DFT results

At the AM05 level, rock-salt SrS (Fm-3m) shows a cell volume per atom of 27.2 Å^3/atom. Experiment gives it a volume of 27.14 Å³/atom (diffraction).
At the AM05 level, HgZnSe2 (R3m) shows a cell volume per atom of 25.9 Å^3/atom.
At the r2SCAN level, ZnGePAs (Cm) shows a cell volume per atom of 21.4 Å^3/atom.
According to LDA, Al2S2Se (Imm2) has a cell volume per atom of 21.5 Å^3/atom.
According to PBEsol, MgCd2S3 (P3m1) has a cell volume per atom of 24.0 Å^3/atom.
According to r2SCAN+D3(BJ), SO2 (Aea2) (remark: doubtful: two programs disagree under rVV10) has a cell volume per atom of 17.4 Å^3/atom. As measured, it has a volume of 18.45 Å³/atom (143 K, diffraction).
At the HSE06 level, Ti2TaVC4 (R-3m) shows a cell volume per atom of 9.9 Å^3/atom.
According to LDA, In6N5As (P31m) has a cell volume per atom of 16.9 Å^3/atom.